Computed values

[DFT-PBEsol] CaGe₂O₅ (space group P1̄), zinc replacing germanium (Zn_Ge) (site 3 of 3), 1 in 8: net spin moment of the cell = 2 μB, largest spin moment on one atom = 0.362 μB
[DFT-PBEsol] LaAlTaNbO₈ (space group P2): theoretical band gap = 3.45 eV
[DFT-HSE06] Cu₂ZrS₃, neutral copper-on-sulfur antisite defect (Cu_S) (next to 3 Cu and 1 Zr) in a sheet, 36-atom cell (remark: doubtful): ionization potential = 4.65 eV
[DFT-HSE06] YTi₂Rh₂ (space group I4/mmm), neutral vacancy on the titanium sublattice (V_Ti), 25-atom cell: density of states within about 0.4 eV of the Fermi level = 0.731 states/eV per atom
[DFT-PBEsol] Al₂NP(112̄0) surface (space group R3m), 6.9 Å film: electron affinity = 3.95 eV
[DFT-HSE06] In₃Al₆B₂C (space group C2/m) (remark: doubtful: the cell and its end members may not have kept one structure): energy of mixing from InAl2C and InAl2B in the R-3m structure = 18.03 meV/atom
[r2SCAN+rVV10] ilmenite-type ZnSnO3 (space group R-3), Fe substituting for Zn, 1 in 8 (remark: doubtful): theoretical widest gap near the Fermi level = 1.253 eV [experimental value: undoped ZnSnO3 (R-3): optical gap 3.7 eV (at an unstated temperature, by optical absorption)]
[DFT-PBEsol] CoNi4Cu2 (space group C2/m): density = 9.396 g/cm³, mean distance to the nearest neighbour = 2.439 Å, lattice constant a = 10.73 Å, lattice constant b = 2.467 Å, lattice constant c = 6.055 Å, β of the conventional cell = 111.9 °